Calculated properties

crystal	symmetry	case	functional	remark	result	measured
Nb2W2TiC5	P3m1	-	HSE06	-	computed band-gap energy 0.00 eV	-
ZnPb5Se6	C2/m	-	LDA	-	computed minimum direct band gap 0.900 eV	-
Ga2PbTe4	C2/m	-	GGA-PBEsol	-	mass density 6.317 g/cm³; mean nearest-neighbour distance 2.684 Å; cell parameter a 15.10 Å; cell length b 4.424 Å; lattice parameter c 6.885 Å; β (conventional cell) 101.6 °	-
CsNdSe2	R-3m	-	r2SCAN0	-	computed band-gap energy 3.72 eV	-
PbSbO2Br	Cmcm	-	GGA-PBEsol	-	computed band-gap energy 1.74 eV	PbSbO2Br (alloy, I4/mmm): band gap 2.67 eV (UV/Vis diffuse reflectance)
CuAuS4Cl2	C2	-	LDA	doubtful	m_h* (harmonic average over directions) 1.112 m_e	-
Zn4SSe2Te	Amm2	-	PET-OMAD-S (machine-learned potential)	-	formation energy -0.61 eV/atom	-
Ba2Sr2SbBr5	Immm	-	GGA-PBEsol	-	m_h* (harmonic average over directions) 0.545 m_e; arithmetic mean of the Voigt and Reuss shear moduli 11.91 GPa; E_VRH 30.64 GPa; frequency of the highest optical mode at Γ in the computed cell 142.4 cm⁻¹; energy of mixing ΔE_mix (reference states: Sr4SbBr5 and Ba4SbBr5, both in space group C2/m) -19.38 meV/atom; ν_H 0.287	-
SrAgO2	P4/mmm	uniaxial [001] strain of +1.6%	SevenNet-l3i5 (machine-learned potential)	without LO-TO splitting	highest-frequency Γ mode without LO–TO splitting 532 cm⁻¹	-
Lu2Ru3Pt	R-3m	-	BEEF-vdW	-	volume per atom 17.8 Å³/atom	-
ordered Cd0.5Mg0.5Se0.25Te0.75	R3m	-	PET-OMAD-S (machine-learned potential)	-	volume per atom 32.0 Å³/atom	-
La3AuGa2	P4/mmm	-2.25% biaxial strain in the (001) plane, other dimensions held	PET-OMat-S (machine-learned potential)	-	total energy per atom referenced to zero strain 10.16 meV/atom; mean biaxial stress (tension positive) -2.814 GPa	-
Au2Ni3AgIn2	C222	-	vdW-DF-cx	-	volume per atom 15.3 Å³/atom	-
CsRbLi2SnSe4	P2	-	HSE06	-	computed band-gap energy 2.67 eV	-
ordered Rb0.5K1.5Se	P-4m2	-	r²SCAN	-	volume per atom 39.3 Å³/atom	-
TaTiVN3	P-6	-	SevenNet-0 (machine-learned potential)	-	elastic constant C44 56.99 GPa; ν_H 0.381; polycrystalline longitudinal sound velocity 6.535 km s⁻¹; polycrystalline shear wave velocity 2.865 km s⁻¹; Debye temperature from elastic constants 436.2 K	-
V2Al	Cmcm	-	HSE06	-	formation energy -0.24 eV/atom	-
Zr3TaSi4	Pm	-	r²SCAN	-	electron-phonon resistivity at 300 K 31.8 μΩ cm	-
LaLi2InO4	P-3m1	-	HSE06	-	volume per atom 15.6 Å³/atom	-
MgLiAgTiSe4	I-4	-	HISS	-	electron band mass 0.88 m_e	-
CTe2	Pa-3	at a pressure of 1.5 GPa	PET-OMat-S+D3(BJ) (machine-learned potential)	-	volume per atom 29.7 Å³/atom	-
GaAl2BP4	P3m1	(0001)-plane biaxial strain: +1%	SevenNet-0+D3(BJ) (machine-learned potential)	-	volume per atom 18.0 Å³/atom	-
NaLuO2	P63/mmc	at a pressure of 2 GPa	N12	-	lowest zone-centre optic mode frequency (negative when imaginary) 38.47 cm⁻¹; one-third of the trace of the high-frequency dielectric tensor 3.457; n_avg (long-wavelength limit, mean over directions) 1.859; birefringence Δn (n_e − n_o) -0.228	-
LiScSTe	Cc	-	GGA-PBEsol	-	lowest zone-centre optic mode frequency (negative when imaginary) 50.11 cm⁻¹; one-third of the trace of the high-frequency dielectric tensor 5.765; n_avg (long-wavelength limit, mean over directions) 2.401	-
Cu4ZrS4	I-42m	(110)-plane biaxial strain: +1.6%	MS-B86bl	-	computed band-gap energy 1.77 eV	-
Ga2AlB2P5	R3m	-	HSE06	-	formation energy -0.29 eV/atom	-
TiCo3Ga4	P4/mmm	-	HSE06	-	lowest zone-centre optic mode frequency (negative when imaginary) 92.29 cm⁻¹	-
Rh3P2	P-4m2	-	LDA	-	computed band-gap energy 0.00 eV	-
Ta2HfSnSe8	C2/m	-	optB88-vdW	-	density of states within about 0.4 eV of the Fermi energy 0.344 states/eV per atom	-
SiGe9	I-4m2	+1.6% uniaxial strain along [110], other dimensions held	GFN1-xTB (tight binding)	without LO-TO splitting	highest-frequency Γ mode without LO–TO splitting 301 cm⁻¹	-
KCl2	C2/m	-	GGA-PBEsol	-	volume per atom 31.3 Å³/atom	-
GeSi2	Imma	uniaxial [010] strain of -0.5%	Tersoff (force field)	-	total energy per atom referenced to zero strain 0.240 meV/atom; uniaxial tensile stress (negative in compression) -0.727 GPa	-